Formula	Symmetry	System	Theory	Remark	Result	measured
hexagonal Ti$_3$Cu$_4$Si$_2$	P$\bar{6}$2m	(10$\bar{1}$0) slab, t$_{film}$ = 15.7 Å	HISS	-	calculated E$_g$ 0.00 eV	-
trigonal TaNb$_2$VN$_4$	P3m1	neutral Nb vacancy (site 2 of 2), 32-atom cell, chemical potentials of the pure elements	r2SCAN meta-GGA	-	E$_{form}$ 3.92 eV	-
trigonal CoPd$_4$Ni$_3$	P3m1	-	r2SCAN meta-GGA	-	formation energy from the elements 0.08 eV/atom	-
tetragonal UPdSb$_2$	P4/nmm	Si substitutional on Sb (4-fold site), 1 out of 16	DFT (PBEsol)	-	DOS near E$_F$ (about ±0.4 eV) 1.792 states/eV per atom; spin polarization around the Fermi energy -1.30 %; cell spin magnetic moment 0.308 μ_B; highest spin magnetic moment among all atomic sites 1.924 μ_B	-
Ge2SSe	P21/c	sheet, 2 layers	HSE12	-	calculated smallest direct gap 2.200 eV	bulk Ge2SSe (alloy, Pnma): smallest direct gap = 1.38 eV (polarised absorption and photoreflectance)
LiZrCu2Au2	Imm2	-	MACE-MPA-0 (machine-learned potential)	-	formation energy from the elements -0.23 eV/atom	-
Cs2CuAuCl6	I4/mmm	-	DFT (PBEsol)	-	bulk modulus K 17 GPa	-
monoclinic MoTlOCl$_4$	C2	atomically thin sheet, 2-layer stack	rVV10	-	conduction band minimum below the vacuum level 5.73 eV	-
TiCl3	-	sheet	HSEsol	-	highest spin magnetic moment among all atomic sites 0.887 μ_B	-
monoclinic LiV$_3$O$_8$	P2$_1$/m	neutral O vacancy (site 7 of 8), 48-atom simulation cell	r2SCAN meta-GGA	-	cell spin magnetic moment 2 μ_B; highest spin magnetic moment among all atomic sites 0.865 μ_B	-
orthorhombic La$_2$HfZrO$_7$	Imma	neutral Hf vacancy, 44-atom simulation cell	r2SCAN+D3(BJ)-ATM	-	calculated largest energy gap near the Fermi level 3.435 eV; calculated electronic gap between occupied and empty levels 0.098 eV	-
monoclinic In$_5$NP$_2$As$_2$	Cm	(010) slab, t$_{film}$ = 8.2 Å	HISS	-	conduction band minimum below the vacuum level 3.96 eV	-
rhombohedral TaVCrC$_2$	R3m	-	optPBE-vdW	doubtful: it includes the strain energy of another functional's geometry	formation energy from the elements -0.38 eV/atom	-
Co2Pt4CuAl	Cm	(010) surface, 4.1 Å film	HSE06 hybrid DFT	-	electron work function 4.63 eV	-
monoclinic Mg$_2$Cd$_3$ZnTe$_6$	Cm	neutral Mg vacancy (site 2 of 2), 36-atom simulation cell	r2SCAN meta-GGA	-	average displacement of first-nearest-neighbor atoms away from the defect site -0.159 Å; maximum displacement of a host atom from its unrelaxed position 0.261 Å	-
tetragonal SrPtAl$_6$	P4/mmm	neutral H interstitial, 32-atom cell, chemical potentials of the pure elements	r2SCAN meta-GGA	-	E$_{form}$ 0.56 eV	-
HfTiFeIr	F-43m	(110) surface, 4.4 Å film	MS-PBEl	doubtful	DOS near E$_F$ (about ±0.2 eV) 0.893 states/eV per atom; spin polarization around the Fermi energy -33.26 %; highest spin magnetic moment among all atomic sites 1.738 μ_B	-
tetragonal Mg$_4$NiCu	P4/mcc	(101) slab, t$_{film}$ = 8.0 Å	DFT-LDA	doubtful: it includes the strain energy of another functional's geometry	γ$_{surf}$ 1.14 J/m2	-
rhombohedral ZrTiPt$_2$Si$_2$	R3m	-	HSE06 hybrid DFT	-	calculated largest energy gap near the Fermi level 1.783 eV; calculated electronic gap between occupied and empty levels 1.783 eV	-
tetragonal PrAgSb$_2$	P4/nmm	-	DFT (PBEsol)	-	formation energy from the elements -0.69 eV/atom	-
tetragonal MgCu$_2$I$_4$	I$\bar{4}$2m	-	PBEsol+D3(BJ)	-	formation energy from the elements -0.78 eV/atom	-
cubic LaYAgCu	F$\bar{4}$3m	(110) slab, t$_{film}$ = 12.7 Å	HSE06 hybrid DFT	doubtful: it includes the strain energy of another functional's geometry	γ$_{surf}$ 0.92 J/m2	-
tetragonal Zr$_4$PtAg	P4/mmm	(110) slab, t$_{film}$ = 9.4 Å	HSE06 hybrid DFT	-	calculated E$_g$ 0.00 eV	-
orthorhombic CuMoO$_4$	Cmcm	(110) slab, t$_{film}$ = 9.6 Å	r2SCAN+rVV10	-	E$_{vac}$ − E$_{VBM}$ 5.38 eV	-
Mo$_2$SSe$_2$Te	-	neutral Se vacancy (site 1 of 2) in a sheet, 36-atom simulation cell	r2SCAN meta-GGA	-	distance between the outermost atomic planes 3.616 Å; average displacement of first-nearest-neighbor atoms away from the defect site -0.012 Å; maximum displacement of a host atom from its unrelaxed position 0.104 Å	-
rhombohedral SrPbH$_6$	R$\bar{3}$	-	r2SCAN meta-GGA	-	calculated E$_g$ 0.00 eV	-
monoclinic CuCrGeS$_4$	C2/m	-	PBEsol+DMFT	-	largest paramagnetic-state d-shell local moment at long times 3.066 μ_B; maximum equal-time d-shell moment 3.295 μ_B	-
AlB2-type TaB$_2$	P6/mmm	Sb substitutional on Ta, 6.25% Sb doping	r2SCAN meta-GGA	-	DOS near E$_F$ (about ±0.4 eV) 0.313 states/eV per atom	-
Ba2ZnAsSb	P21/m	(100) surface, 14.9 Å film	DFT (PBEsol)	-	γ$_{surf}$ 0.31 J/m2	-
Sr3In4Al2	C2/m	(010) surface, 9.7 Å film	vdW-DF	-	calculated E$_g$ 0.00 eV	-
orthorhombic Sr$_2$Au$_2$Bi	Cmmm	(110) slab, t$_{film}$ = 13.5 Å	WC	doubtful: it includes the strain energy of another functional's geometry	γ$_{surf}$ 0.85 J/m2	-
orthorhombic Ga$_2$AlP$_2$Sb	Imm2	-	r2SCAN meta-GGA	-	average electron effective mass 0.21 m₀	-